DFT results

AlGa$_{2}$N$_{3}$ in Cm, no. 8 | PBE | volume 11.4 Å3/atom
GaAl2AsSb2 in Imm2 | MACE-MPA-0 (machine-learned potential) | volume 27.7 Å3/atom
CoNiPt2 in I4/mmm | PBEsol | volume 12.9 Å3/atom
Al$_{2}$InN$_{4}$Sc in P3m1, no. 156 | r2SCAN+D3(BJ) | volume 12.5 Å3/atom
BaGa$_{3}$Sn$_{2}$ in P-3m1, no. 164 | SevenNet-0 (machine-learned potential) | volume 26.9 Å3/atom
fluorite CdF2 in Fm-3m | rSCAN | volume 12.9 Å3/atom [experiment: volume 13.03 Å³/atom (diffraction)]
MgPb in Pmma, no. 51 | PBEsol | volume 25.2 Å3/atom
Ge$_{2}$Mn$_{2}$Th in I4/mmm, no. 139 | SevenNet-l3i5 (machine-learned potential) | volume 17.6 Å3/atom
ZrTiO$_{4}$ (zirconium titanate) in Cmmm, no. 65 | PBE | volume 11.8 Å3/atom
Ag$_{4}$BrCl$_{3}$ in Pm-3m, no. 221 | PBE | volume 22.8 Å3/atom
B19 WIr in Pmma | PBEsol | volume 14.7 Å3/atom [experiment: volume 14.78 Å³/atom (diffraction)]
C$_{3}$Ge in P-4m2, no. 115 | PBE | volume 8.8 Å3/atom
In$_{5}$P$_{3}$Sb$_{2}$ in Cm, no. 8 | PBE | volume 30.6 Å3/atom
TiPtSi in Pnma | r2SCAN | volume 14.7 Å3/atom
D03 Fe$_{3}$Ga in Fm-3m, no. 225 | PBEsol | volume 11.6 Å3/atom [experiment: Fe3Ga (Pm-3m): volume 12.67 Å³/atom (diffraction)]
IrCuAl4 in I422 | PBE | volume 15.4 Å3/atom
WVGe4 in F222 | r2SCAN (remark: doubtful) | volume 15.2 Å3/atom
Bi$_{2}$GeSb$_{2}$SnTe$_{8}$ in Cm, no. 8 | PBE+D3(BJ) | volume 31.8 Å3/atom
AlMoSi in P3$_{2}$12, no. 153 | PET-MAD-S 1.6 (machine-learned potential) | volume 14.1 Å3/atom
FeSe in P4/nmm | rev-vdW-DF2 (remark: doubtful) | volume 18.2 Å3/atom [experiment: volume 19.68 Å³/atom (293 K, diffraction)]
chalcopyrite copper aluminum selenide | r2SCAN | volume 21.6 Å3/atom [experiment: volume 21.54 Å³/atom (diffraction)]
antifluorite dilithium telluride | SevenNet-0 (machine-learned potential) | volume 22.9 Å3/atom [experiment: volume 22.93 Å³/atom (diffraction)]
GaAlO3 in R-3 | PET-MAD-S 1.6 (machine-learned potential) | volume 9.1 Å3/atom
Ge$_{2}$NiPd in Pmc2$_{1}$, no. 26 | MACE-MPA-0 (machine-learned potential) | volume 15.1 Å3/atom
Cs$_{3}$Bi (tricesium bismuthide) in Fm-3m, no. 225 | PET-OMAD-S+D3(BJ) (machine-learned potential) | volume 43.6 Å3/atom
CaO$_{5}$PbSTi$_{2}$ in Amm2, no. 38 | r2SCAN+rVV10 | volume 14.6 Å3/atom
Sc3GaO6 in R3 | PBEsol | volume 11.1 Å3/atom
Bi$_{2}$Rb in I4$_{1}$/amd, no. 141 | PBEsol | volume 36.0 Å3/atom
O$_{8}$Ti$_{3}$Zr in Immm, no. 71 | LDA+U | volume 10.8 Å3/atom
Al$_{4}$InN$_{6}$Sc in Cm, no. 8 | PBE | volume 9.8 Å3/atom
SnSi3O8 in C2 | r2SCAN | volume 15.2 Å3/atom
rhombohedral BaTiO3 in R3m | PBE | volume 13.5 Å3/atom [experiment: volume 12.83 Å³/atom (diffraction)]